Calculated properties

PBE+D3(BJ) predicts that a sheet of Bi2InSbTe6 [Pm, monoclinic] (layer count 1) has a mean distance to the nearest neighbour of 3.016 Å, a height between the outermost atoms of 7.463 Å, a lattice constant a of 4.295 Å and a lattice constant b of 7.393 Å. PBE predicts that the (010) surface of YbZrSi2 [Amm2] (4.1 Å film) (remark: doubtful) has a surface energy of 1.49 J/m². PET-OMat-S+D3(BJ) (machine-learned potential) predicts that Al6P2As3Sb [Cm] has an energy of formation of -0.38 eV per atom. vdW-DF-C09 predicts that the (001) NiFe surface [C2/m, monoclinic] (12.8 Å thick) has a density of states within about 0.2 eV of the Fermi level of 0.900 states/eV per atom, a spin polarisation near the Fermi level of -58.37 % and a largest spin moment on one atom of 2.957 μB. Measurements on ZrTe2 (P-3m1) find a formation enthalpy of -294.1 kJ/mol (powder, 298.15 K, fluorine combustion calorimetry). PBE+D3(BJ) predicts that ZrTe2 [P-3m1, trigonal] has an energy of formation of -0.89 eV per atom. r²SCAN+D3(BJ) predicts that a sheet of HfSSe [Cm] (2 layers) has a mean distance to the nearest neighbour of 2.573 Å, a height between the outermost atoms of 9.330 Å and a mean spacing of the layers of 6.102 Å. HSE06@PBE predicts that the (010) ordered Ga0.5Al0.5P0.75As0.25 surface [Cm, monoclinic] (5.9 Å thick) has a calculated smallest direct gap of 1.776 eV. r2SCAN gives ordered Na2NiAl0.5Ga0.5F7 [C2/m, monoclinic] (remark: not the ground state) an energy of formation of -2.97 eV per atom. r²SCAN+SOC predicts that a neutral Hf-on-Ti antisite (HfTi) (site 1 of 2) in HfZrTi4N6 [C2/m, monoclinic] (24-atom supercell) has a density of states within about 0.4 eV of the Fermi level of 0.366 states/eV per atom. LDA predicts that the (100) FeCo2Pd2 surface [C2/m, monoclinic] (10.9 Å thick) has a net moment of 1.39 μB per atom. PET-OMat-S (machine-learned potential) gives MoPt [Pmma] a volume of 15.4 Å³ per atom. PBEsol predicts that the (100) Ru2NiAl3 surface [Cmmm, orthorhombic] (6.2 Å thick) has a density of states within about 0.2 eV of the Fermi level of 0.762 states/eV per atom. PBE gives the (001) surface of galena (PbS) [Fm-3m] (12.0 Å film) a surface energy of 0.13 J/m². PBE gives hexagonal Ta2N [P-31m, trigonal] an elastic constant C33 of 472.1 GPa and an elastic constant C44 of 165.7 GPa. LDA gives Zn2SeS [P-4m2] a shear modulus (Hill average) of 34.05 GPa, a Young's modulus (Hill average) of 89.27 GPa, an elastic constant C11 of 133.3 GPa, an elastic constant C12 of 38.36 GPa, an elastic constant C13 of 64.52 GPa and an elastic constant C33 of 106.8 GPa. r2SCAN predicts that TaNbC2 [P4/mmm] has a density of states within about 0.2 eV of the Fermi level of 0.316 states/eV per atom and a mean Fermi velocity of 9.121 10⁵ m/s.